{"compound": "MoS2", "space_group": "P63/mmc", "system": "(0001) surface", "method": "r2SCAN+rVV10", "ionization potential [eV]": 5.7, "lab value": "MoS2 (2H monolayer, P63/mmc): ionisation energy 6.02 eV (monolayer, UPS)"}